Relaxed structures from a DFT study of Rh on Si's site in HfSiO4 (I41/amd)

They can include metastable forms and reference structures, such as a clean host or a free molecule. Learned potentials proposed many of the starting structures, and made any amorphous part.

A periodic cell (Hf16O64RhSi15, charge +2, atomic moments summing to 0.9 μB), relaxed in r2SCAN with forces of up to 0.30 eV/Å left:
96
Lattice="6.5812 -6.5812 5.9708 6.5812 6.5812 5.9708 -6.5812 -6.5812 5.9708" pbc="T T T"
O -1.21 -1.607 2.639
O 1.202 -1.608 2.64
Si -0.005 -1.633 3.735
Hf 3.408 1.644 3.746
O 3.289 -2.859 4.143
O 3.295 -0.419 4.149
O -0.005 -2.855 4.803
O -0.005 -0.406 4.812
Hf -0.005 -4.936 5.223
Si 3.289 -1.643 5.224
O -4.538 -4.936 5.638
O -2.088 -4.936 5.645
O 2.079 -4.937 5.643
O 4.528 -4.938 5.637
O 4.524 1.645 5.645
O 2.083 1.645 5.66
O 2.074 -1.645 6.305
O 4.513 -1.637 6.299
Si -3.31 -4.937 6.713
Si 3.3 -4.937 6.712
Hf -0.005 -1.663 6.709
Hf 6.578 -1.521 6.699
Si 3.307 1.644 6.73
Hf 6.578 4.812 6.7
O 6.579 -6.21 6.959
O 6.574 -3.66 6.957
O -0.004 -6.151 7.114
O -0.004 -3.722 7.115
O 6.576 0.451 7.139
O 6.577 2.84 7.139
O -3.333 -6.144 7.807
O 3.324 -6.143 7.808
O -3.335 -3.731 7.809
O 3.325 -3.732 7.809
O 3.308 0.427 7.803
O 3.309 2.862 7.804
Hf -3.292 -8.231 8.209
Hf 3.283 -8.231 8.211
Si -0.005 -4.937 8.18
Rh 6.578 -4.933 8.208
Hf 3.283 -1.643 8.209
Si 6.577 1.645 8.238
O -1.222 -8.205 8.614
O 1.213 -8.205 8.614
O -1.222 -1.669 8.615
O 1.213 -1.668 8.614
O 5.37 -1.684 8.61
O 7.783 -1.684 8.61
O -1.199 -4.937 9.279
O 1.189 -4.937 9.279
O 5.362 1.644 9.303
O 7.792 1.644 9.304
O 5.304 -4.94 9.46
O 7.849 -4.945 9.461
Si -0.005 -8.206 9.686
Hf 3.163 -4.937 9.721
Si -0.004 -1.667 9.687
Si 6.577 -1.66 9.705
Hf 3.303 1.645 9.71
Hf 9.85 1.645 9.706
O 3.285 -9.44 10.113
O 3.278 -7 10.12
O 3.278 -2.873 10.118
O 9.875 -2.873 10.118
O 3.285 -0.433 10.113
O 9.869 -0.434 10.113
O -0.005 -9.431 10.756
O -0.005 -6.989 10.772
O -0.005 -2.884 10.772
O 6.578 -2.889 10.779
O -0.005 -0.443 10.758
O 6.577 -0.439 10.775
Hf -0.004 -11.518 11.046
Si 3.283 -8.224 11.194
Hf -0.002 -4.936 11.195
Si 3.283 -1.649 11.194
Si 9.871 -1.649 11.195
Hf 6.576 -4.938 11.342
O 2.049 -4.936 11.617
O 4.49 -4.936 11.632
O 2.059 -8.22 12.268
O 4.499 -8.227 12.275
O 2.06 -1.655 12.269
O 11.094 -1.655 12.27
O 4.499 -1.648 12.275
O 8.656 -1.648 12.276
Si 3.265 -4.937 12.702
Hf 6.576 -1.63 12.681
O 6.577 -6.159 13.119
O 6.578 -3.714 13.119
O 3.264 -6.155 13.774
O 3.264 -3.719 13.774
Hf 3.289 -8.224 14.177
Si 6.577 -4.937 14.18
O 5.354 -4.937 15.241
O 7.799 -4.937 15.24

A periodic cell (Hf42O168RhSi41, charge -1), relaxed in r2SCAN:
252
Lattice="-13.1625 0 5.9708 -6.5812 -13.1625 0 3.2906 3.2906 14.927" pbc="T T T"
O -4.486 -8.156 0.3
Si -3.288 -4.929 0.746
O -6.328 -10.205 0.786
O -6.505 -12.694 0.925
O -9.862 -12.739 1.842
O -3.286 -6.146 1.824
O -3.286 -3.712 1.826
Rh -6.791 -11.318 2.239
Si -6.578 -4.928 2.233
Hf -3.281 -1.631 2.251
O -7.778 -8.299 2.621
O -5.358 -8.233 2.635
O -5.363 -1.645 2.652
O -1.213 -1.585 2.662
O -11.961 -11.515 3.33
O -7.795 -4.934 3.313
O -5.362 -4.929 3.313
O -5.411 -11.592 3.551
O -7.897 -11.78 3.695
Si -6.572 -8.252 3.718
Hf -9.869 -4.941 3.729
Hf -3.287 -4.939 3.724
Si -6.578 -1.643 3.734
Hf -9.891 -11.534 3.828
O -9.849 -7.017 4.144
O -3.295 -7.01 4.142
O -9.863 -2.869 4.14
O -9.877 -9.444 4.165
O -3.279 -2.871 4.153
O -3.362 -0.448 4.177
O -13.162 -9.441 4.815
O -6.599 -9.445 4.828
O -13.156 -7.007 4.809
O -6.59 -7.016 4.783
O -6.582 -2.864 4.807
O -6.584 -0.43 4.818
O 0.036 -0.492 4.907
Hf -13.186 -11.514 5.233
Si -9.871 -8.225 5.236
Hf -13.161 -4.927 5.233
Hf -6.582 -4.943 5.213
Si -3.305 -1.664 5.242
Si -9.868 -1.648 5.215
Hf -6.602 -11.558 5.303
O -17.614 -11.55 5.541
O -11.085 -4.94 5.635
O -8.657 -4.936 5.634
O -4.511 -4.935 5.631
O -2.074 -4.937 5.631
O -15.227 -11.51 5.663
O -11.131 -11.513 5.679
O -8.698 -11.469 5.798
O -15.227 -8.233 6.295
O -11.091 -8.215 6.311
O -8.665 -8.226 6.325
O -4.509 -8.228 6.303
O -11.082 -1.657 6.292
O -4.519 -1.669 6.324
O -8.656 -1.637 6.3
O -2.088 -1.644 6.322
Si -16.483 -11.519 6.708
Hf -13.163 -8.222 6.72
Hf -6.588 -8.239 6.709
Si -9.872 -4.93 6.717
Si -3.292 -4.935 6.705
Hf -13.155 -1.574 6.695
Hf -6.59 -1.645 6.722
Si -9.942 -11.499 6.791
O -13.173 -10.295 7.144
O -6.593 -6.158 7.112
O -13.164 -6.144 7.128
O -13.162 -3.703 7.131
O -6.597 -3.722 7.119
O -6.596 0.429 7.144
O -6.582 -10.286 7.176
O -0.008 0.417 7.187
O -16.521 -10.301 7.786
O -3.29 -6.152 7.779
O -9.876 -6.144 7.8
O -9.874 -3.712 7.794
O -3.293 -3.719 7.788
O -9.915 0.434 7.797
O -9.963 -10.285 7.867
O -3.364 0.435 7.851
Si -13.195 -11.514 8.224
Si -6.595 -11.51 8.239
Hf -16.467 -8.232 8.197
Hf -9.876 -8.216 8.23
Hf -3.294 -8.227 8.201
Si -13.163 -4.921 8.203
Si -6.593 -4.941 8.192
Hf -9.888 -1.63 8.207
Hf -3.298 -1.636 8.222
O -14.388 -8.226 8.621
O -11.953 -8.211 8.63
O -7.804 -8.22 8.63
O -5.367 -8.217 8.621
O -11.951 -1.611 8.62
O -7.81 -1.644 8.621
O -5.377 -1.648 8.629
O -1.221 -1.645 8.629
O -14.414 -11.512 9.293
O -11.981 -11.514 9.313
O -14.379 -4.941 9.283
O -11.947 -4.939 9.286
O -7.804 -4.936 9.28
O -5.372 -4.939 9.26
O -1.236 1.655 9.31
O 1.211 1.65 9.305
Hf -16.533 -11.522 9.725
Hf -9.897 -11.504 9.737
Si -13.174 -8.223 9.702
Si -6.583 -8.223 9.702
Hf -9.877 -4.927 9.701
Hf -3.292 -4.92 9.666
Si -13.158 -1.625 9.713
Si -6.596 -1.641 9.702
Si -0.001 -1.638 9.702
O -16.459 -9.443 10.113
O -9.87 -9.428 10.145
O -9.87 -6.998 10.126
O -3.296 -6.994 10.093
O -9.881 -2.862 10.117
O -3.292 -2.839 10.097
O -9.863 -0.435 10.125
O -3.294 -0.414 10.132
O -13.167 -9.436 10.785
O -6.59 -9.438 10.783
O -13.17 -7.008 10.781
O -6.585 -7.002 10.776
O -13.169 -2.883 10.755
O -6.598 -2.858 10.778
O -6.591 -0.428 10.785
O -0.003 -0.423 10.783
Hf -13.185 -11.514 11.191
Si -16.457 -8.228 11.19
Si -9.866 -8.209 11.213
Si -3.298 -8.216 11.165
Hf -13.163 -4.934 11.187
Hf -6.585 -4.931 11.177
Si -9.871 -1.649 11.202
Si -3.29 -1.636 11.195
Hf -0.002 1.653 11.201
O -4.514 -4.849 11.539
O -15.227 -11.518 11.623
O -11.089 -4.934 11.61
O -8.657 -4.928 11.605
O -2.071 -4.867 11.552
O 2.076 1.616 11.59
O -4.516 1.656 11.621
O -2.078 1.655 11.625
O -17.659 -11.524 11.679
O -4.521 -8.226 12.229
O -15.24 -8.226 12.271
O -11.086 -8.21 12.285
O -8.65 -8.209 12.294
O -11.075 -1.664 12.296
O -8.652 -1.649 12.28
O -4.508 -1.637 12.27
O -2.071 -1.635 12.271
Si -3.298 -4.868 12.614
Hf -13.162 -8.224 12.686
Hf -6.567 -8.218 12.696
Si -9.87 -4.934 12.687
Hf -13.161 -1.652 12.695
Hf -6.581 -1.643 12.688
Hf 0.005 -1.636 12.683
Si -9.848 1.642 12.712
Si -3.296 1.659 12.697
O -13.158 -10.297 13.105
O -6.579 -10.295 13.102
O -13.153 -6.155 13.096
O -6.578 -6.142 13.082
O -13.156 -3.723 13.09
O -6.585 -3.715 13.097
O -6.579 0.428 13.104
O 0.003 0.436 13.103
O -3.33 -6.112 13.608
O -3.288 -3.678 13.727
O -16.426 -10.302 13.786
O -9.872 -10.289 13.775
O -9.867 -6.149 13.77
O -9.861 -3.723 13.773
O -9.843 0.426 13.792
O -3.292 0.44 13.772
Hf -3.252 -8.209 14.102
Hf -9.865 -8.219 14.193
Si -13.153 -4.937 14.17
Si -6.578 -4.935 14.171
Hf -9.869 -1.649 14.189
Hf -3.287 -1.625 14.182
Si -6.574 1.647 14.18
Si 0.005 1.652 14.185
O -14.377 -8.221 14.586
O -11.943 -8.223 14.593
O -7.792 -8.213 14.623
O -5.363 -8.21 14.577
O -11.943 -1.651 14.601
O -7.792 -1.656 14.597
O -5.361 -1.642 14.591
O -1.212 -1.633 14.59
O -14.373 -4.932 15.238
O -5.36 -4.929 15.242
O -7.787 -4.957 15.262
O -11.939 -4.931 15.253
O -7.787 1.644 15.26
O -5.356 1.645 15.259
O 1.218 1.649 15.262
O -1.215 1.654 15.261
Hf -3.271 -4.921 15.579
Si -13.162 -8.223 15.668
Si -6.555 -8.234 15.687
Hf -9.864 -4.938 15.675
Si -6.574 -1.654 15.673
Hf -9.869 1.642 15.674
Hf -3.284 1.655 15.681
O -16.456 -9.44 16.07
O -9.877 -9.437 16.095
O -9.874 -7.008 16.094
O -9.862 -2.871 16.09
O -3.286 -2.841 16.074
O -9.869 -0.441 16.087
O -3.288 -0.413 16.089
O -13.157 -9.444 16.741
O -13.158 -7.002 16.739
O -13.156 -2.854 16.749
O -6.504 -7.027 16.784
O -6.568 -2.873 16.75
O -6.574 -0.437 16.752
Hf -13.157 -4.928 17.148
Si -9.876 -8.224 17.176
Hf -6.562 -4.952 17.168
Si -9.867 -1.653 17.168
Hf -6.576 1.644 17.156
O -11.075 -4.934 17.573
O -8.642 -4.944 17.582
O -8.652 1.612 17.555
O -4.501 1.647 17.577
O -15.226 -8.22 18.187
O -11.099 -8.222 18.249
O -8.648 -1.655 18.243
O -11.085 -1.648 18.244
Hf -13.162 -8.228 18.648
Si -9.868 1.615 18.636
Si -9.863 -4.936 18.66
O -6.566 2.848 19.049
O -13.158 -6.137 19.05
O -13.136 -3.707 19.05
O -9.867 0.412 19.726
O -9.866 2.846 19.668
Si -13.143 -4.92 20.131
O -11.946 -1.642 20.562

A periodic cell (Hf42O168RhSi41, charge +1), relaxed in r2SCAN:
252
Lattice="-13.1625 0 5.9708 -6.5812 -13.1625 0 3.2906 3.2906 14.927" pbc="T T T"
O -4.513 -8.208 0.326
Si -3.289 -4.936 0.745
O -6.586 -12.795 0.959
O -6.584 -10.236 0.956
O -9.841 -12.725 1.834
O -3.296 -6.153 1.825
O -3.283 -3.719 1.826
Rh -6.585 -11.514 2.235
Si -6.579 -4.901 2.247
Hf -3.29 -1.647 2.241
O -7.79 -8.257 2.643
O -5.374 -8.257 2.643
O -1.206 -1.615 2.645
O -5.36 -1.632 2.656
O -11.982 -11.516 3.316
O -7.796 -4.923 3.321
O -5.362 -4.921 3.32
O -7.858 -11.521 3.521
Si -6.582 -8.237 3.738
Hf -9.87 -4.937 3.732
Hf -3.29 -4.934 3.733
Si -6.579 -1.64 3.734
Hf -9.97 -11.517 3.756
O -9.863 -7.016 4.141
O -3.302 -7.014 4.138
O -9.866 -2.864 4.144
O -3.279 -2.855 4.141
O -9.888 -9.448 4.151
O -3.305 -0.423 4.152
O -13.17 -9.457 4.81
O -6.582 -9.448 4.831
O -13.164 -7.029 4.809
O -6.582 -7.01 4.803
O -6.58 -2.857 4.812
O -6.586 -0.424 4.814
O 0.001 -0.427 4.834
Hf -13.194 -11.523 5.237
Si -9.875 -8.228 5.227
Hf -13.162 -4.973 5.215
Hf -6.582 -4.931 5.224
Si -9.871 -1.647 5.222
Si -3.29 -1.644 5.228
Hf -6.581 -11.518 5.346
O -17.685 -11.518 5.616
O -15.252 -11.519 5.649
O -11.111 -11.516 5.646
O -11.091 -4.944 5.637
O -8.657 -4.936 5.637
O -4.508 -4.931 5.632
O -2.074 -4.933 5.632
O -8.673 -11.514 5.675
O -15.244 -8.241 6.307
O -11.092 -8.227 6.305
O -8.657 -8.23 6.306
O -4.509 -8.231 6.302
O -11.091 -1.663 6.299
O -8.659 -1.635 6.308
O -4.508 -1.647 6.305
O -2.072 -1.64 6.307
Si -16.48 -11.518 6.714
Si -9.897 -11.515 6.735
Hf -13.164 -8.24 6.717
Hf -6.584 -8.213 6.722
Si -9.874 -4.938 6.716
Si -3.291 -4.931 6.711
Hf -13.159 -1.747 6.697
Hf -6.58 -1.65 6.718
O -13.161 -10.307 7.132
O -13.166 -6.177 7.129
O -6.582 -6.15 7.124
O -13.161 -3.757 7.136
O -6.585 -3.719 7.127
O -6.579 0.425 7.133
O -6.579 -10.301 7.162
O 0.004 0.43 7.163
O -16.496 -10.309 7.806
O -9.886 -10.297 7.809
O -9.873 -6.152 7.797
O -3.292 -6.149 7.787
O -9.879 -3.719 7.795
O -3.29 -3.716 7.793
O -9.911 0.436 7.806
O -3.306 0.429 7.807
Si -13.136 -11.522 8.209
Hf -16.453 -8.224 8.208
Hf -9.875 -8.223 8.214
Hf -3.29 -8.223 8.196
Si -13.163 -4.973 8.218
Si -6.584 -4.934 8.207
Hf -9.868 -1.65 8.21
Hf -3.29 -1.643 8.212
Si 0.007 1.646 8.246
O -14.383 -8.241 8.624
O -11.949 -8.234 8.624
O -7.798 -8.224 8.622
O -5.366 -8.224 8.62
O -11.953 -1.615 8.615
O -7.798 -1.641 8.623
O -5.366 -1.645 8.621
O -1.213 -1.646 8.622
O -14.351 -11.519 9.288
O -11.931 -11.518 9.295
O -14.381 -4.953 9.29
O -11.946 -4.953 9.291
O -7.8 -4.934 9.286
O -5.366 -4.934 9.283
O -1.214 1.645 9.308
O 1.23 1.646 9.304
O -18.472 -11.523 9.491
Hf -16.359 -11.519 9.728
Hf -9.864 -11.513 9.712
Si -13.165 -8.234 9.704
Si -6.582 -8.225 9.702
Hf -9.871 -4.936 9.702
Hf -3.291 -4.924 9.689
Si -13.161 -1.635 9.711
Si -6.58 -1.642 9.703
Si 0.003 -1.645 9.703
O -16.44 -9.448 10.12
O -9.868 -9.439 10.121
O -9.873 -7.008 10.116
O -3.294 -7.002 10.094
O -9.88 -2.857 10.111
O -3.29 -2.852 10.11
O -9.854 -0.426 10.122
O -3.285 -0.421 10.117
O -13.161 -9.449 10.785
O -6.582 -9.442 10.783
O -13.166 -7.016 10.781
O -6.584 -7.008 10.781
O -13.161 -2.864 10.774
O -6.582 -2.858 10.782
O -6.577 -0.425 10.782
O 0.005 -0.429 10.784
Si -16.454 -8.227 11.194
Si -9.874 -8.222 11.197
Si -3.298 -8.224 11.154
Hf -13.161 -4.942 11.194
Hf -6.583 -4.931 11.19
Si -9.868 -1.646 11.199
Si -3.287 -1.638 11.193
Hf -6.549 1.644 11.208
Hf 0.008 1.644 11.206
O -17.65 -11.522 11.645
O -15.211 -11.52 11.614
O -11.088 -4.934 11.606
O -8.655 -4.933 11.604
O -4.509 -4.911 11.593
O -2.073 -4.912 11.593
O 2.081 1.623 11.604
O -4.492 1.653 11.614
O -2.063 1.655 11.616
O -4.511 -8.224 12.24
O -15.238 -8.224 12.273
O -11.089 -8.223 12.277
O -8.658 -8.221 12.278
O -11.086 -1.643 12.277
O -8.652 -1.649 12.277
O -4.503 -1.634 12.274
O -2.072 -1.636 12.274
Hf -13.163 -8.226 12.688
Hf -6.596 -8.223 12.681
Si -9.871 -4.934 12.685
Si -3.291 -4.905 12.667
Hf -13.16 -1.659 12.694
Hf -6.578 -1.646 12.688
Hf 0.003 -1.647 12.686
Si -9.841 1.642 12.704
Si -3.276 1.66 12.693
O -13.15 -10.301 13.103
O -6.571 -10.299 13.103
O -13.162 -6.153 13.096
O -6.577 -6.151 13.097
O -13.161 -3.722 13.095
O -6.581 -3.717 13.098
O -6.567 0.429 13.102
O 0.003 0.428 13.103
O -3.292 -6.133 13.726
O -16.43 -10.302 13.772
O -9.863 -10.288 13.772
O -9.87 -6.15 13.766
O -9.868 -3.72 13.766
O -3.289 -3.694 13.759
O -9.846 0.424 13.778
O -3.28 0.444 13.77
Hf -3.299 -8.225 14.057
Hf -9.878 -8.218 14.181
Si -13.162 -4.938 14.177
Si -6.58 -4.934 14.176
Hf -9.865 -1.652 14.183
Hf -3.287 -1.611 14.171
Si -6.569 1.645 14.183
Si 0.006 1.645 14.181
O -14.381 -8.226 14.588
O -11.948 -8.224 14.594
O -7.799 -8.224 14.602
O -5.363 -8.225 14.572
O -11.942 -1.649 14.594
O -7.79 -1.65 14.593
O -5.356 -1.641 14.594
O -1.215 -1.639 14.593
O -14.379 -4.934 15.254
O -11.946 -4.936 15.257
O -7.792 -4.945 15.262
O -5.36 -4.919 15.253
O -7.785 1.642 15.261
O -5.355 1.647 15.264
O 1.226 1.627 15.258
O -1.207 1.658 15.266
Hf -3.291 -4.833 15.647
Si -13.168 -8.226 15.67
Si -6.572 -8.226 15.667
Hf -9.872 -4.936 15.668
Si -6.574 -1.646 15.673
Hf -9.857 1.635 15.674
Hf -3.285 1.66 15.677
O -16.454 -9.449 16.07
O -9.885 -9.437 16.088
O -9.886 -7.006 16.086
O -9.867 -2.87 16.084
O -3.289 -2.825 16.091
O -9.867 -0.439 16.087
O -3.286 -0.405 16.088
O -13.168 -9.443 16.751
O -13.17 -7.01 16.75
O -6.55 -7.018 16.762
O -13.161 -2.861 16.753
O -6.571 -2.864 16.753
O -6.577 -0.432 16.755
Si -9.905 -8.221 17.16
Hf -13.162 -4.934 17.16
Hf -6.584 -4.934 17.165
Si -9.869 -1.656 17.165
Hf -6.572 1.642 17.165
O -11.089 -4.943 17.575
O -8.654 -4.95 17.578
O -8.647 1.622 17.57
O -4.503 1.652 17.581
O -15.246 -8.225 18.211
O -11.11 -8.226 18.249
O -11.084 -1.659 18.246
O -8.653 -1.662 18.245
Si -9.864 1.614 18.646
Hf -13.169 -8.227 18.651
Si -9.874 -4.952 18.654
O -13.173 -6.154 19.069
O -13.159 -3.719 19.069
O -6.588 2.862 19.071
O -9.865 0.401 19.734
O -9.867 2.843 19.703
Si -13.165 -4.936 20.147
O -11.942 -1.651 20.565

A periodic cell (Hf42O168RhSi41, charge -3, atomic moments summing to 1.8 μB), relaxed in r2SCAN with forces of up to 0.11 eV/Å left:
252
Lattice="-13.1625 0 5.9708 -6.5812 -13.1625 0 3.2906 3.2906 14.927" pbc="T T T"
O -4.456 -8.018 0.327
O -5.746 -10.147 0.694
Si -3.284 -4.933 0.752
O -6.572 -12.754 1.002
O -9.904 -12.753 1.832
O -3.253 -6.132 1.85
O -3.293 -3.712 1.825
Rh -6.998 -10.878 2.056
Si -6.576 -4.957 2.233
Hf -3.275 -1.63 2.247
O -7.817 -8.172 2.681
O -5.342 -8.191 2.674
O -5.361 -1.656 2.651
O -1.229 -1.631 2.669
O -11.978 -11.524 3.337
O -7.794 -4.948 3.318
O -5.363 -4.94 3.322
O -5.357 -11.472 3.464
O -7.952 -11.68 3.592
Si -6.575 -8.228 3.728
Hf -9.871 -4.951 3.731
Hf -3.286 -4.941 3.726
Si -6.573 -1.653 3.733
Hf -9.871 -11.537 3.833
O -9.866 -2.89 4.144
O -9.89 -9.436 4.17
O -9.882 -7.006 4.164
O -3.28 -6.998 4.164
O -3.29 -2.886 4.164
O -3.357 -0.46 4.175
O -13.155 -9.439 4.819
O -6.61 -9.406 4.848
O -13.157 -7.005 4.814
O -6.571 -7.002 4.812
O -6.577 -2.869 4.811
O -6.581 -0.439 4.817
O 0.028 -0.479 4.859
Hf -6.591 -11.534 5.137
Hf -13.168 -11.515 5.227
Si -9.88 -8.222 5.241
Hf -13.16 -4.917 5.247
Hf -6.582 -4.946 5.222
Si -9.859 -1.66 5.212
Si -3.307 -1.671 5.242
O -17.54 -11.773 5.526
O -11.084 -4.942 5.641
O -8.654 -4.941 5.642
O -4.512 -4.94 5.645
O -2.073 -4.938 5.646
O -15.193 -11.505 5.662
O -11.123 -11.522 5.696
O -8.679 -11.511 5.787
O -15.208 -8.225 6.287
O -11.093 -8.22 6.325
O -8.67 -8.217 6.329
O -4.5 -8.228 6.315
O -11.068 -1.656 6.289
O -4.518 -1.672 6.329
O -2.089 -1.653 6.321
O -8.646 -1.647 6.295
Si -16.452 -11.539 6.711
Hf -13.164 -8.226 6.729
Hf -6.586 -8.247 6.713
Si -9.872 -4.933 6.721
Si -3.293 -4.941 6.718
Hf -6.59 -1.644 6.725
Hf -13.158 -1.511 6.685
Si -9.916 -11.515 6.786
O -13.156 -10.295 7.149
O -13.161 -6.156 7.144
O -6.596 -6.158 7.128
O -13.164 -3.72 7.123
O -6.597 -3.721 7.129
O -6.586 0.423 7.148
O -6.584 -10.281 7.16
O -0.001 0.403 7.16
O -16.428 -10.291 7.758
O -3.29 -6.157 7.795
O -9.877 -6.146 7.805
O -9.867 -3.718 7.8
O -3.295 -3.726 7.799
O -9.864 0.425 7.812
O -9.931 -10.293 7.858
O -3.35 0.422 7.854
Si -13.183 -11.516 8.226
Hf -16.467 -8.234 8.196
Hf -9.877 -8.222 8.227
Hf -3.293 -8.232 8.222
Si -13.162 -4.92 8.206
Si -6.597 -4.941 8.201
Hf -9.893 -1.625 8.209
Hf -3.298 -1.647 8.226
Si -0.011 1.643 8.199
O -14.38 -8.217 8.626
O -11.946 -8.215 8.644
O -7.807 -8.221 8.636
O -5.365 -8.226 8.632
O -7.807 -1.653 8.624
O -5.374 -1.658 8.638
O -11.94 -1.646 8.625
O -1.225 -1.648 8.629
O -14.382 -11.514 9.31
O -11.958 -11.519 9.306
O -14.372 -4.931 9.299
O -11.946 -4.938 9.293
O -7.808 -4.938 9.289
O -5.375 -4.94 9.266
O -1.228 1.641 9.292
O 1.21 1.644 9.286
Hf -16.593 -11.511 9.717
Si -13.172 -8.22 9.71
Si -6.585 -8.228 9.707
Hf -9.881 -4.928 9.703
Hf -3.302 -4.937 9.691
Si -13.16 -1.637 9.694
Si -6.597 -1.65 9.708
Si -0.005 -1.649 9.7
Hf -3.309 1.646 9.732
O -16.445 -9.431 10.117
O -9.867 -9.437 10.143
O -9.87 -7.004 10.129
O -3.305 -7.01 10.112
O -9.876 -2.871 10.128
O -3.283 -2.855 10.109
O -9.875 -0.441 10.129
O -3.291 -0.431 10.137
O -6.595 -9.45 10.776
O -13.163 -9.433 10.793
O -13.169 -7.004 10.791
O -6.586 -7.004 10.776
O -13.163 -2.875 10.767
O -6.604 -2.867 10.784
O -6.586 -0.439 10.79
O -0.004 -0.433 10.78
Hf -13.195 -11.518 11.177
Si -16.45 -8.226 11.199
Si -9.864 -8.218 11.213
Si -3.293 -8.224 11.209
Hf -13.167 -4.927 11.195
Hf -6.595 -4.94 11.189
Si -9.873 -1.651 11.203
Si -3.289 -1.652 11.206
Hf -0.002 1.646 11.185
O -4.531 -4.859 11.536
O -15.219 -11.517 11.649
O -11.095 -4.94 11.615
O -8.668 -4.934 11.612
O -2.097 -4.933 11.595
O -4.515 1.641 11.619
O -2.081 1.636 11.618
O 2.075 1.612 11.577
O -17.668 -11.531 11.693
O -4.534 -8.255 12.236
O -15.234 -8.229 12.285
O -11.086 -8.218 12.283
O -8.65 -8.22 12.291
O -11.079 -1.664 12.295
O -8.654 -1.653 12.284
O -4.513 -1.653 12.273
O -2.068 -1.651 12.277
Hf -13.16 -8.226 12.693
Hf -6.551 -8.227 12.708
Si -9.88 -4.94 12.694
Si -3.345 -4.911 12.65
Hf -13.163 -1.632 12.682
Hf -6.58 -1.649 12.691
Hf 0.004 -1.645 12.685
Si -9.854 1.638 12.716
Si -3.298 1.634 12.697
O -13.153 -10.297 13.107
O -6.589 -10.312 13.09
O -13.162 -6.152 13.109
O -6.596 -6.142 13.088
O -13.166 -3.719 13.102
O -6.58 -3.721 13.106
O -6.576 0.421 13.104
O 0.004 0.425 13.094
O -3.507 -6.141 13.649
O -3.301 -3.699 13.724
O -16.431 -10.304 13.797
O -9.875 -10.306 13.771
O -9.88 -6.157 13.772
O -9.878 -3.727 13.774
O -9.846 0.419 13.797
O -3.294 0.416 13.773
Hf -9.856 -8.233 14.19
Si -13.163 -4.933 14.183
Si -6.583 -4.942 14.187
Hf -9.874 -1.654 14.19
Hf -3.284 -1.677 14.204
Si -6.573 1.642 14.176
Si -0.002 1.641 14.177
Hf -3.214 -8.226 14.274
O -14.376 -8.218 14.596
O -11.943 -8.226 14.595
O -7.801 -8.232 14.617
O -5.389 -8.223 14.573
O -11.944 -1.655 14.603
O -7.798 -1.658 14.598
O -5.369 -1.652 14.593
O -1.203 -1.64 14.591
O -1.225 1.636 15.248
O -14.383 -4.935 15.259
O -11.948 -4.933 15.264
O -7.815 -4.938 15.252
O -5.389 -4.945 15.283
O -7.787 1.64 15.253
O -5.357 1.637 15.257
O 1.206 1.641 15.255
Hf -3.26 -5.059 15.638
Si -13.159 -8.222 15.675
Si -6.567 -8.236 15.697
Hf -9.872 -4.945 15.682
Si -6.58 -1.66 15.675
Hf -9.869 1.639 15.673
Hf -3.281 1.631 15.68
O -9.879 -9.45 16.09
O -16.438 -9.444 16.092
O -9.878 -7.017 16.09
O -9.874 -2.874 16.092
O -3.273 -2.858 16.068
O -9.872 -0.448 16.088
O -3.289 -0.431 16.096
O -13.161 -9.451 16.737
O -13.154 -7.001 16.745
O -13.171 -2.867 16.744
O -6.573 -0.442 16.75
O -6.612 -7.009 16.767
O -6.593 -2.87 16.759
Si -9.88 -8.235 17.173
Hf -6.575 -4.953 17.173
Hf -13.175 -4.941 17.174
Si -9.871 -1.658 17.173
Hf -6.569 1.632 17.154
O -8.646 1.597 17.543
O -11.091 -4.95 17.586
O -8.662 -4.932 17.579
O -4.494 1.626 17.573
O -15.214 -8.194 18.217
O -11.103 -8.23 18.241
O -11.092 -1.656 18.242
O -8.651 -1.656 18.244
Si -9.864 1.61 18.626
Hf -13.161 -8.255 18.663
Si -9.871 -4.933 18.666
O -13.122 -3.716 19.034
O -6.522 2.807 19.015
O -13.197 -6.151 19.097
O -9.842 2.843 19.644
O -9.874 0.398 19.699
Si -13.146 -4.904 20.147
O -11.946 -1.653 20.562
